At the PBE level, ZnSiN2 (R-3m) (-1% biaxial strain in the (0001) plane) shows a mean atomic volume of 8.7 A^3/atom.

At the CHGNet 0.3.0 (machine-learned potential) level, Sr$_{2}$HfSnO$_{6}$ (P4/mmm, No. 123) (under 3 GPa pressure) shows a mean atomic volume of 13.8 A^3/atom.

According to r²SCAN, PtNiSi$_{2}$ (Pmc2$_{1}$, No. 26) (under 5 GPa pressure) has a mean atomic volume of 13.1 A^3/atom.

According to PBEsol, SnTe$_{2}$O$_{6}$ (Pa$\bar{3}$, No. 205) has a mean atomic volume of 17.0 A^3/atom.

According to PET-OMat-S (machine-learned potential), In5Bi3 (I4/mcm) (at 4 GPa) has a mean atomic volume of 27.5 A^3/atom.

According to PET-OMat-S (machine-learned potential), Ag$_{2}$NiSn (Fm$\bar{3}$m, No. 225) (under 3 GPa pressure) has a mean atomic volume of 16.8 A^3/atom.

According to PET-OMAD-S (machine-learned potential), CsLuSn$_{2}$O$_{6}$ (Amm2, No. 38) (under 1.5 GPa pressure) has a mean atomic volume of 13.8 A^3/atom.

At the PET-OMat-S+D3(BJ) (machine-learned potential) level, LiGaS2 (P-4m2) shows a mean atomic volume of 19.3 A^3/atom. As measured, LiGaS2 (Pna21) has a volume of 19.90 Å³/atom (diffraction).

According to PBE, MnCoC$_{2}$O$_{6}$ (R$\bar{3}$, No. 148) has a mean atomic volume of 10.0 A^3/atom.

According to PBEsol, TiNbMo$_{2}$ (Imm2, No. 44) has a mean atomic volume of 15.9 A^3/atom.

At the PBEsol level, CaPbHf$_{2}$O$_{6}$ (P4/mmm, No. 123) shows a mean atomic volume of 13.6 A^3/atom.

According to PET-MAD-S 1.6 (machine-learned potential), orthorhombic indium(II) sulfide ((001) in-plane biaxial strain of -1.5%) (remark: doubtful: it relaxed to a cell whose proportions differ from the given one's by over 8%) has a mean atomic volume of 24.2 A^3/atom. Experimentally, unstrained InS (Pnnm) has a volume of 23.29 Å³/atom (diffraction).